First-principles data

PBEsol predicts that rhombohedral Sb [R-3m] (-1.2% biaxial strain in the (0001) plane) has a strain perpendicular to the (0001) plane of 1.349 %.

MACE-MPA-0 (machine-learned potential) predicts that InScO₃ [R-3c] has an isotropic shear modulus μ (Hill approximation) of 47.65 GPa, a VRH Young's modulus of 128.1 GPa, an elastic stiffness constant C11 of 242.0 GPa, an elastic stiffness constant C12 of 178.3 GPa, an elastic stiffness constant C13 of 78.08 GPa and an elastic stiffness constant C33 of 158.3 GPa.

MACE-MPA-0 (machine-learned potential) gives Ag₂TaNbO₆ [R3] (remark: without LO-TO splitting) a maximum zone-center phonon frequency (no LO-TO splitting) of 868 cm⁻¹.

MACE-MPA-0 (machine-learned potential) gives Cr3SnP [P-421m] a softest optical mode frequency at q = 0 (negative if unstable) of 12.69 cm⁻¹.

GFN1-xTB (tight binding) gives Al₅NP₂As₂ [R3m] a mean atomic volume of 19.7 Å3/atom.

PET-OMAD-S (machine-learned potential) predicts that face-centered cubic Ru has a polycrystalline P-wave velocity of 6.913 km s⁻¹, a transverse elastic wave velocity in the polycrystal of 4.038 km s⁻¹ and a Debye characteristic temperature from elastic data of 561.8 K. When Ru (A3, P63/mmc) is measured, the Debye temperature is 580 K. When Ru (P63/mmc) is measured, the longitudinal speed of sound is 6530 m/s. When Ru (hcp, P63/mmc) is measured, the transverse speed of sound is 3740 m/s.

PET-OMat-S (machine-learned potential) gives In₂BN₃ [P6₃mc] a ΔH_f of 0.21 eV/atom.

PBE predicts that a free-standing 2D crystal of TlGaTe₂ has a computed direct band gap of 0.691 eV.

PBE+D3(BJ) predicts that TiS2 [P63mc] has a D_calc of 3.357 g/cm^3, an average nearest-neighbor distance ⟨d_NN⟩ of 2.408 angstrom, a unit cell dimension a of 3.359 angstrom, a cell length c of 11.34 angstrom and an average Ti-site bond length (6 nearest neighbors) of 2.409 angstrom. In experiments on TiS2 (P-3m1), the density is 3.22 g/cm³ (293 K).

PBE gives diamond-cubic Ge a mean atomic volume of 24.2 Å3/atom. In experiments on Ge (Fd-3m), the volume is 22.64 Å³/atom (298 K, diffraction).

PBEsol gives zincblende GeC [F-43m] (remark: without LO-TO splitting) a maximum zone-center phonon frequency (no LO-TO splitting) of 660 cm⁻¹.

PBE predicts that K2AgTiF6 [Fm-3m] (remark: doubtful: the cells may be in different spin or electronic states, so their differences needn't come from the stated change) has a D_calc of 3.345 g/cm^3, an average nearest-neighbor distance ⟨d_NN⟩ of 2.249 angstrom, a unit cell dimension a of 8.840 angstrom and an average K-site bond length (12 nearest neighbors) of 3.135 angstrom.